{"compound": "Ga₂TeS", "space_group": "P3m1", "system": "ordering with P3m1 symmetry, 17% of pairs unlike", "method": "HSE06+D3", "atomic volume [Å3/atom]": 26}
{"compound": "Pd3Ag2", "space_group": "P4/mmm", "system": "-1% biaxial strain in the (001) plane", "method": "PET-OMat-S (machine-learned potential)", "atomic volume [Å3/atom]": 16}
{"compound": "Al₂W₃Mo₂Ta", "space_group": "C2", "system": "(001) plane strained biaxially by -0.5%", "method": "EAM (force field)", "atomic volume [Å3/atom]": 17}
{"compound": "Pd₂Ni₂Fe₇Cr₃", "space_group": "P4mm", "method": "SevenNet-0 (machine-learned potential)", "atomic volume [Å3/atom]": 12}
{"compound": "Hf4Co2NiPt", "space_group": "Pm", "system": "at 10 GPa", "method": "PBEsol", "atomic volume [Å3/atom]": 15}
{"compound": "HfZr₃CN₃", "space_group": "P4/mmm", "method": "r2SCAN", "atomic volume [Å3/atom]": 12}
{"compound": "CrPTe₃", "space_group": "C2/m", "method": "rev-vdW-DF2", "atomic volume [Å3/atom]": 27}
{"compound": "In3Ga3PSb5", "space_group": "Pm", "method": "PET-MAD-S 1.6 (machine-learned potential)", "atomic volume [Å3/atom]": 30}
{"compound": "Mo2SSeTe2", "space_group": "R3m", "method": "rVV10", "atomic volume [Å3/atom]": 23}
{"compound": "Y₆As₂SbBi₃", "space_group": "C2/m", "system": "at 4 GPa", "method": "PET-MAD-S 1.6 (machine-learned potential)", "atomic volume [Å3/atom]": 27}
{"compound": "chalcopyrite InCuSe₂", "measured": "volume 24.24 Å³/atom (diffraction)", "method": "r2SCAN", "atomic volume [Å3/atom]": 25}
{"compound": "AsS", "space_group": "C2/c", "measured": "volume 25.38 Å³/atom (diffraction)", "method": "rev-vdW-DF2", "remark": "doubtful: it relaxed to a cell whose proportions differ from the given one's by over 8%", "atomic volume [Å3/atom]": 24}
{"compound": "ScSmSi", "space_group": "I4/mmm", "measured": "volume 23.48 Å³/atom (diffraction)", "method": "PBEsol", "atomic volume [Å3/atom]": 23}
{"compound": "Ba₂OTe", "space_group": "P4/nmm", "system": "(001) plane strained biaxially by -3%", "measured": "unstrained Ba2OTe (P4/nmm): volume 31.49 Å³/atom (200 K, diffraction)", "method": "optB86b-vdW", "atomic volume [Å3/atom]": 30}
{"compound": "2H-WTe2", "space_group": "P63/mmc", "system": "at 1 GPa", "method": "LDA", "atomic volume [Å3/atom]": 23}
{"compound": "La4RuAg3", "space_group": "Pmm2", "method": "SevenNet-l3i5 (machine-learned potential)", "atomic volume [Å3/atom]": 28}